Q: What does hybrid DFT (HSE06) give for O-site F in amorphous In-Zn mixed oxide ([In]:[Zn] = 5:1) (at EF = E_CBM, against ½F₂ and ½O₂) (remark: a learned potential made the glass; not checked against measurements; some sites trap no further electrons; some of its traps are shallow in r2SCAN, and may ionise in a larger cell)?
A: The formation energy spread (1σ) over sites at charge -1 is 0.63 eV.

Task: estimate the r²SCAN+rVV10 result for H₂O₂ on pristine freestanding graphene (molecularly adsorbed at 0.77 per nm²).
Answer: shortest nonbonded distance from H of the adsorbed species to C of the substrate surface 2.43 Å, largest O-H bond length change, adsorbed minus free molecule 0.004 Å and largest change in O-O bond length on adsorption 0.000 Å

Task: estimate the HSE06 + Boltzmann transport with a constant mean free path result for C40 niobium disilicide (cell and coordinates from the r²SCAN meta-GGA) (remark: not checked against measurements).
Answer: transverse ordinary magnetoresistance Δρ/ρ0 (three-axis mean, B × mean free path = 100 T·nm) 0.57 %, transverse ordinary magnetoresistance Δρ/ρ0 (three-axis mean, B × mean free path = 1000 T·nm) 26 %, longitudinal Lorentz-force magnetoresistance Δρ/ρ0 (three-axis mean, B × mean free path = 100 T nm) 0.43 % and longitudinal Lorentz-force magnetoresistance Δρ/ρ0 (three-axis mean, B × mean free path = 1000 T nm) 18 %

Task: estimate the rev-vdW-DF2 result for the reaction Al(CH3CH(CH3)O)(CH3)* → Al(CH3CH(CH3)O)* + CH3* on Al-terminated γ-TiAl(110) (remark: this method puts whole depositions too far uphill).
Answer: ΔE of reaction with adsorbates at infinite separation 0.91 eV

Q: What does scalar-relativistic MP2 give for a neutral C atom interacting with a neutral Xe atom in vacuum (lowest state found, referenced to the free atoms) (remark: not checked against measurements)?
A: The pair interaction energy at an interatomic distance of 0.15 Å is 10573.6 eV, the pair interaction energy at an interatomic distance of 0.2 Å is 6129.5 eV, the pair interaction energy at an interatomic distance of 0.25 Å is 3801.9 eV, the pair interaction energy at an interatomic distance of 0.3 Å is 2507.1 eV, the pair interaction energy at an interatomic distance of 0.35 Å is 1750.1 eV and the pair interaction energy at an interatomic distance of 0.4 Å is 1273.1 eV.

Q: What does LAK on r²SCAN geometries give for an O atom (bonded to 2 In and 1 Zn; 3.71 Å from the defect) at an O vacancy (charge 0; the missing O was bonded to 2 In and 1 Zn; nearest metals In at 1.7 Å, In at 2.0 Å, Zn at 2.6 Å, Ga at 3.4 Å and Ga at 3.7 Å) in InGaZnO₄ in the amorphous phase (remark: such values missed their lab check; a learned potential made the glass)?
A: The C_Q (e²qQ/h) of ¹⁷O is 4.62 MHz.

Q: What does HSE06 on r²SCAN geometries give for an O atom (bonded to 3 In; 3.61 Å from the defect) at an O vacancy (charge +2; the missing O was bonded to 4 In; nearest metals In at 2.3 Å, In at 2.3 Å, In at 2.3 Å, In at 2.5 Å and In at 3.3 Å) in amorphous In-Zn oxide (In:Zn = 1:1) (remark: such values missed their lab check; a learned potential made the glass; the structure isn't a minimum in HSE06; includes a lasting rearrangement of the glass)?
A: The C_Q (e²qQ/h) of ¹⁷O is 4.35 MHz.

Task: estimate the r²SCAN-D4/SMD//B3LYP-D4 with 12 explicit outer waters result for the aqueous equilibrium [SnF3]⁻ + F⁻ ⇌ [SnF4]²⁻ (remark: the same calculation in ωB97M-V/SMD missed its lab check; the method's mean absolute error on like measurements is 1.9 log units).
Answer: log10 K_assoc at T = 25 °C -2.1

Q: What does r²SCAN on r²SCAN+rVV10 geometries give for a surface Cu atom (bonded to 9 Cu, and to C of the adsorbate; 0.1 Å above the adsorbate-free surface's top heavy atom; one of 3 alike) beside reacted ZnMe2 (split into CH3Zn (on Cu) and CH3 (on Cu)) on pristine Cu(111) (adsorption density 1.14 nm⁻²) (remark: other products may be lower)?
A: The Bader atomic charge q(Cu) in the electronic ground state is 0.13 e and the Bader charge of Cu with the core hole (hole charge included) is 0.63 e.

Q: What does B2GP-PLYP-D3(BJ)//ωB97X-D3(BJ) give for the electron-induced heterolytic cleavage CoI₃ → CoI₂⁺ + I⁻ in the gas phase (remark: not checked against measurements; a ground state's spin is unsure)?
A: The thermochemical threshold Eth(0 K) is 7.14 eV.

Q: What does RPBE give for the fcc Cu(111) / L12 Al3Sc(111) junction (layers listed bottom to top, 16:3 commensurate supercell, up to 0.5% strain, close-packed directions misaligned by 30° between successive crystals) (remark: the same calculation in r2SCAN missed its lab check; an idealized interface)?
A: The Wad of the Cu/Al₃Sc interface with Cu below is 1.98 J m-2.

Q: What does r²SCAN ΔSCF on r²SCAN+rVV10 geometries give for a C atom (in C8H20N2Si; bonded to 3 H and C; one of 4 alike) of reacted SiH2(NEt2)2 (split into C8H20N2Si (on Ru) and 2 × H (on Ru)) on pristine Ru(0001) (adsorption density 0.63 nm⁻²) (remark: not checked against measurements; other products may be lower)?
A: The initial-state part of the C 1s shift (relative to C bonded to 3 H and C in gaseous SiH2(NEt2)2, after adding the adsorbate-free surface's work function) is 1.26 eV.

Task: estimate the r²SCAN+rVV10 result for HfO₂ in the polar orthorhombic (Pca2₁) phase with anion-site N (3.12%) and compensating vacancies on 1.56% of the O sites (Hf₃₂O₆₁N₂ supercell, 0% biaxial strain in the (111) film plane) (remark: not checked against measurements).
Answer: a-axis length 5.237 Å, unit-cell dimension along the b axis 5.020 Å and unit-cell edge c 5.061 Å

Q: What does r²SCAN+rVV10 give for an M-phase (P21/c) ZrO₂ (010) film with 6 layers of metal ions and vacuum on both sides (both surfaces substituted, each with 1 × (3 O → 2 N) per 27 Å²) (remark: not checked against measurements)?
A: The cation layer 1 effective coordination number (layers numbered from the surface, mean of top and bottom) is 4.6, the cation layer 2 effective coordination number (layers numbered from the surface, mean of top and bottom) is 6.0 and the cation layer 3 effective coordination number (layers numbered from the surface, mean of top and bottom) is 6.7.

Q: What does r²SCAN+rVV10//rev-vdW-DF2 give for the reaction HCl* + O* → OH* + Cl* on Si-terminated C49-TiSi2(021) (axes a < c < b) (remark: not checked against measurements)?
A: The ΔE of reaction with adsorbates at infinite separation is -1.54 eV.

Q: What does DFT (r2SCAN) give for an O atom (bonded to 2 In and 2 Zn; 3.91 Å from the defect) at interstitial H (charge -1; as H on metal; nearest metals Zn at 1.6 Å, Ga at 1.8 Å, In at 3.0 Å, In at 3.2 Å and Zn at 3.3 Å) in amorphous oxide with a metal composition of In:Ga:Zn = 2:1:1 (remark: not checked against measurements; a learned potential made the glass; usually not the lowest form at this charge; without the cell's charged background, about 0.2 eV higher per unit of positive charge; with the core hole its sign may differ)?
A: The initial-state O 1s binding energy relative to the average for oxygen in the defect-free film is -0.20 eV and the O 1s binding energy shift in the initial-state approximation, relative to the same atom without the defect is -0.03 eV.

Task: estimate the transition-state theory on PBE0-D3(BJ) result for the gas-phase reaction NbO(OtBu)3 → NbO(OH)(OtBu)2 + Me2C=CH2 (remark: not checked against measurements).
Answer: log10 of the high-pressure-limit rate constant in s⁻¹ at 200 °C -9.2, log10 of the high-pressure-limit rate constant in s⁻¹ at 300 °C -5.0 and log10 of the high-pressure-limit rate constant in s⁻¹ at 400 °C -2.0

Task: estimate the HSE06 at r²SCAN's lattice result for the complex formed by an O self-interstitial and the H interstitial (Oᵢ–Hᵢ) in monoclinic hafnium oxide (charge +1, at a 3-fold site of O, C1 symmetry, local vibrational mode: the 3rd highest of 4, mainly a stretch of O-O) (remark: its lab check passed, but had no case like this).
Answer: harmonic vibrational frequency 984 cm^-1

Task: estimate the optB88-vdW//rev-vdW-DF2 result for CH₃N(CH₂)CH₂_ads → CH₃N(CH)CH₂_ads + H_ads on aluminum-terminated RuAl(100) (remark: not checked against measurements).
Answer: ΔE of reaction with adsorbates at infinite separation 0.65 eV

Task: estimate the PBE0-D3(BJ)/SMD//B3LYP-D4 result for the aqueous cleavage of the Ge-O bond of Ge(OH)3-OSi(OH)3 (a cluster model of SiGe's oxide) by H2O2 (keeping its O-O bond) (3 further explicit waters, etchant at 1 mol/L, associative path) (remark: this method missed its lab check; the change with temperature is unreliable).
Answer: log10 k (Eyring, per bond, k in s⁻¹, 80 °C, 1 M etchant) 3.2

Q: What does rev-vdW-DF2 give for CH₃N(ads) → CH₂N(ads) + H(ads) on tetragonal MoSi₂(110) (Mo/Si termination) (remark: this method missed its lab check)?
A: The ETS − EIS, with the adsorbed reactant as initial state is 0.74 eV.

Task: estimate the RPBE//r²SCAN+rVV10 result for the reaction HfCl2* + F* + SiCl4(g) → HfCl3* + SiFCl3(g) at the added Hf atom (originally bonded to 6 F) on HfF₄(100) with one added HfF₄ unit (1.52 nm^2 surface supercell) (remark: not checked against measurements).
Answer: ΔE_uptake of the ligand -0.64 eV

Q: What does B2GP-PLYP-D3(BJ)//ωB97X-D3(BJ) give for gaseous Mo(CO)(PF3)⁺ (sextet, cation of: carbonyl(trifluorophosphine)molybdenum) (remark: a ground state's spin is unsure)?
A: The electronic energy difference E(quartet) − E(sextet) is 0.11 eV.

Q: What does B2GP-PLYP-D3(BJ)//ωB97X-D3(BJ) give for the MoHCl + H⁻ channel of DEA to gaseous MoH₂Cl (remark: not checked against measurements)?
A: The thermochemical threshold Eth(0 K) is 1.89 eV.

Task: estimate the LAK on r²SCAN geometries result for a Ga atom (neighbours O at 1.81, 1.83, 1.84 and 2.02 Å; nearest metal Ga at 2.88 Å; 4.67 Å from the defect) at an O vacancy holding one H (charge 0; as H on metal; the missing O was bonded to 3 Ga; nearest metals Ga at 1.8 Å, Ga at 2.0 Å, Ga at 2.6 Å, Ga at 2.7 Å and Ga at 3.0 Å) in Ga₂O₃ in the amorphous phase (remark: not checked against measurements; a learned potential made the glass; it may ionize in a larger cell; the isotropic part lacks core polarization; this form is never the stable one in HSE06).
Answer: isotropic hyperfine parameter for ⁶⁹Ga 165 MHz, smallest-magnitude principal component of the ⁶⁹Ga HFC tensor 157 MHz, principal ⁶⁹Ga hyperfine coupling constant of intermediate magnitude 158 MHz and ⁶⁹Ga hyperfine coupling Azz (largest-magnitude principal value) 180 MHz

Q: What does DFT (PBEsol) give for Ir(111)/Ru(0001) (coherent interface, interfacial solute: F) (1 solute per 0.77 nm², 1:1 surface unit cell match, twist angle 0°, Ru strain 0.5% and 0.5%) (remark: not checked against measurements; an idealized interface, with no sites tried inside the Ru)?
A: The segregation energy at the most stable site, relative to a substitutional site in bulk Ir (negative = favorable segregation) is -0.30 eV.

Q: What does r²SCAN+rVV10 give for the etch step (*Si)SiH2F + H2O(g) → *SiH + SiH2F(OH)(g) (H2O breaking the last Si-Si back bond) on H-Si(111) surface with each top Si atom singly terminated (supercell cross-section 1.15 nm²)?
A: The Si-O distance at the transition state (a bond that the reaction forms) is 1.79 Å, the Si-H distance at the transition state (a bond that the reaction forms) is 2.04 Å, the scissile O–H bond length in the transition structure is 1.08 Å, the scissile Si–Si bond length in the transition-state geometry is 2.96 Å and the ν_imag(TS) (lower bound) is 453 cm^-1.

Q: What does DFT (r2SCAN) give for Mo vacancy in Mo5Si3 (I4/mcm) (site of multiplicity 16 and symmetry m..)?
A: The point-defect relaxation volume from a 128-site supercell calculation is -3.5 Å³.

Q: What does PBEsol on HSE06 geometries give for the complex formed by the O vacancy and Si-site Ge (V_O–Ge_Si) in low quartz (silica) (charge -1, spin 1/2, about C1 symmetry, nucleus: Si with 4 O at 1.57 to 1.63 Å, 3.27 Å from the atom with the most spin) (remark: a lower, rearranged state exists)?
A: The spin density integrated over the atom's Voronoi cell is 0.012 electrons.

Task: estimate the scalar-relativistic ωB97M-V result for a neutral Mo atom interacting with a neutral I atom in vacuum (lowest state found, referenced to the free atoms) (remark: not checked against measurements).
Answer: pair interaction energy at an interatomic distance of 1.4 Å 55.52 eV, pair interaction energy at an interatomic distance of 1.5 Å 36.68 eV, pair interaction energy at an interatomic distance of 1.6 Å 23.82 eV, pair interaction energy at an interatomic distance of 1.8 Å 9.180 eV, pair interaction energy at an interatomic distance of 2 Å 2.134 eV and pair interaction energy at an interatomic distance of 2.2 Å -1.125 eV

Q: What does RPBE give for hexagonal tantalum diboride?
A: The unit cell dimension a is 3.1151 Å and the unit-cell edge length c is 3.339 Å.
When it is measured, a = 3.098, c = 3.227 Å.

Q: What does a collision-limit estimate on ωB97M(2)//PBE0-D3(BJ) give for the gas-phase reaction P(NMe2)2 → P(NMe2) + NMe2 (remark: not checked against measurements)?
A: The log10 of the upper limit to the high-pressure-limit rate constant (s⁻¹) at 200 °C is -11.1, the log10 of the upper limit to the high-pressure-limit rate constant (s⁻¹) at 300 °C is -6.0 and the log10 of the upper limit to the high-pressure-limit rate constant (s⁻¹) at 400 °C is -2.3.